DFT results

According to PBEsol, KRb2Ag3O6 (C2/m) has a volume of 16.6 Å³/atom.

At the PBEsol level, SbGaN2 (P3m1) (at 3 GPa) shows a volume of 14.8 Å³/atom.

At the HSE06 level, Ti5Al2C3 MAX phase (under uniaxial strain of +1% in the [11-20] direction) shows a volume of 13.1 Å³/atom.

At the LDA level, ZnSnSeTe (P3m1) shows a volume of 27.8 Å³/atom.

According to GFN1-xTB (tight binding), Ge2Si11C (Imm2) (P = 3 GPa) has a volume of 19.8 Å³/atom.

According to SevenNet-0 (machine-learned potential), Y2Pt3Pd3 (Pmmm) (+2% biaxial strain in the (001) plane) has a volume of 17.9 Å³/atom.

At the r2SCAN level, GeN (Pnnm) shows a volume of 14.6 Å³/atom.

According to Stillinger-Weber (force field), Hg6TeS5 (P31m) has a volume of 26.4 Å³/atom.

According to SevenNet-l3i5+D3(BJ) (machine-learned potential), C7H4Cl2O (P21) (remark: doubtful: it relaxed to a cell whose proportions differ from the given one's by over 8%) has a volume of 12.8 Å³/atom. Measurements on it find a volume of 12.56 Å³/atom (120 K, diffraction).

At the PBEsol level, ScZrTaO6 (P42nm) (P = 20 GPa) shows a volume of 11.1 Å³/atom.

At the PET-MAD-S 1.6 (machine-learned potential) level, anti-K2NiF4-type K4OBr2 (under uniaxial strain of +2% in the [110] direction) shows a volume of 31.7 Å³/atom. Experimentally, unstrained K4OBr2 (I4/mmm) has a volume of 31.25 Å³/atom (diffraction).

According to PBEsol, MgCu4In (F-43m) has a volume of 14.1 Å³/atom.